First-principles data

r2SCAN run on Fe3O4 [I41/amd], osmium-for-iron substitution (6-fold site), 1 in 12 finished: density of states N(E) averaged over approximately EF ± 0.4 eV = 0.492 states/eV per atom, electron spin polarization in an energy window around EF = -95.82 %, largest atomic spin magnetic moment = 3.940 μB
SCAN run on Nb3Ir [Pm-3n], Si substituting for Ir, 12.5% Si finished: density of states N(E) averaged over approximately EF ± 0.4 eV = 0.663 states/eV per atom
HSE06 run on Ba3Zn4Ge2 [C2/m], neutral boron interstitial, 27-atom cell finished: density of states N(E) averaged over approximately EF ± 0.4 eV = 0.418 states/eV per atom
HSE06 run on SrLaGa2 [P-1], germanium-for-gallium substitution (8-fold site), 1 in 16 finished: density of states N(E) averaged over approximately EF ± 0.4 eV = 0.502 states/eV per atom
OFR2 run on W2B [I4/mcm] finished: density of states N(E) averaged over approximately EF ± 0.4 eV = 0.535 states/eV per atom
HSE06 run on ScZrIrAg [F-43m] finished: density of states N(E) averaged over approximately EF ± 0.4 eV = 0.573 states/eV per atom
PBEsol run on CsGaP [Immm], germanium-for-phosphorus substitution, 1 in 10 finished: density of states N(E) averaged over approximately EF ± 0.4 eV = 0.260 states/eV per atom
HSE06 run on V5S8 [C2/m] finished: density of states N(E) averaged over approximately EF ± 0.4 eV = 0.127 states/eV per atom, electron spin polarization in an energy window around EF = -5.57 %, largest atomic spin magnetic moment = 1.798 μB [experiment: ordered moment = 1.5 μB (for V, neutron diffraction)]
r2SCAN+SOC run on Cs2PdCuCl6 [I4/mmm], sulfur-for-chlorine substitution (next to 1 Cu), 1 in 24 finished: density of states N(E) averaged over approximately EF ± 0.4 eV = 0.345 states/eV per atom
AM05 run on ZrPd2Si2 [I4/mmm], neutral nitrogen interstitial, 25-atom cell finished: density of states N(E) averaged over approximately EF ± 0.4 eV = 0.452 states/eV per atom
AM05 run on CoNiAgAl3 [I4/mmm] finished: density of states N(E) averaged over approximately EF ± 0.4 eV = 0.503 states/eV per atom, alloy formation enthalpy from the P4/mmm parent compounds Co2AgAl3 and Ni2AgAl3 = 14.08 meV/atom
PBEsol run on ordered Sr0.5Ca1.5Zn [P4mm], neutral strontium vacancy, 24-atom cell finished: density of states N(E) averaged over approximately EF ± 0.4 eV = 0.885 states/eV per atom
PBEsol run on Sc5P4O [I4], Ta substituting for Sc (13-fold site), 5% Ta finished: density of states N(E) averaged over approximately EF ± 0.4 eV = 0.273 states/eV per atom
SG4 run on Cu3Sn [P63/mmc] finished: density of states N(E) averaged over approximately EF ± 0.4 eV = 0.259 states/eV per atom
rev-vdW-DF2 run on 1T-ZrTe2 [P-3m1], calcium-for-zirconium substitution, 1 in 9 (remark: doubtful) finished: density of states N(E) averaged over approximately EF ± 0.4 eV = 0.317 states/eV per atom
r2SCAN+SOC run on La2Au3Al4Ge [C222], Si substituting for Al (site 3 of 3), 1 in 12 finished: density of states N(E) averaged over approximately EF ± 0.4 eV = 0.361 states/eV per atom
r2SCAN run on Sc5ZrRh6 [C2/m], silver-for-rhodium substitution (next to 6 Sc and 2 Zr), 1 in 18 finished: density of states N(E) averaged over approximately EF ± 0.4 eV = 0.523 states/eV per atom
rev-vdW-DF2 run on TiRhAs [P31m], neutral Rh vacancy, 27-atom cell finished: density of states N(E) averaged over approximately EF ± 0.4 eV = 0.788 states/eV per atom
HSE06 run on YZnGa2 [P4/mmm] finished: density of states N(E) averaged over approximately EF ± 0.4 eV = 0.277 states/eV per atom
rev-vdW-DF2 run on Pd2Au [I4/mmm], neutral boron interstitial, 27-atom cell finished: density of states N(E) averaged over approximately EF ± 0.4 eV = 1.014 states/eV per atom
rSCAN run on L12 ScAl3, neutral scandium vacancy, 32-atom cell finished: density of states N(E) averaged over approximately EF ± 0.4 eV = 0.324 states/eV per atom
r2SCAN run on Sc5Ge3 [P63/mcm], zirconium-for-scandium substitution (8-fold site), 1 in 20 finished: density of states N(E) averaged over approximately EF ± 0.4 eV = 0.604 states/eV per atom
v2-sregTM run on NbPt9Ga2 [P4/mmm], Cd substituting for Ga, 1 in 4 finished: density of states N(E) averaged over approximately EF ± 0.4 eV = 0.491 states/eV per atom
PBEsol run on Ca2MgGa3Al4 [P-4m2], neutral boron interstitial, 30-atom cell finished: density of states N(E) averaged over approximately EF ± 0.4 eV = 0.310 states/eV per atom
vdW-DF3-opt2 run on Li8TaO6 [R-3] finished: density of states N(E) averaged over approximately EF ± 0.4 eV = 0.358 states/eV per atom
PBEsol run on Mg2Au4AgAl [R-3m], neutral magnesium vacancy, 32-atom cell finished: density of states N(E) averaged over approximately EF ± 0.4 eV = 0.255 states/eV per atom
vdW-DF-C09 run on Fe5Co3B8 [Pm] finished: density of states N(E) averaged over approximately EF ± 0.4 eV = 0.693 states/eV per atom, electron spin polarization in an energy window around EF = -51.60 %, largest atomic spin magnetic moment = 1.469 μB
rMS-RPBEl run on La2Pd5PtGa [Cm] finished: density of states N(E) averaged over approximately EF ± 0.4 eV = 0.358 states/eV per atom
HISS run on Ca3Cu2 [P4/mbm], scandium-for-calcium substitution (6-fold site), 1 in 18 finished: density of states N(E) averaged over approximately EF ± 0.4 eV = 0.562 states/eV per atom
TM run on CaNi3Si2 [P6/mmm], neutral nitrogen interstitial, 36-atom cell finished: density of states N(E) averaged over approximately EF ± 0.4 eV = 0.512 states/eV per atom
WC run on Ni2AuGa [P4/mmm], neutral Au-on-Ni antisite, 32-atom cell finished: density of states N(E) averaged over approximately EF ± 0.4 eV = 0.419 states/eV per atom
LDA run on PtNiF2 [R-3m] finished: density of states N(E) averaged over approximately EF ± 0.4 eV = 0.999 states/eV per atom, electron spin polarization in an energy window around EF = -19.01 %, largest atomic spin magnetic moment = 1.577 μB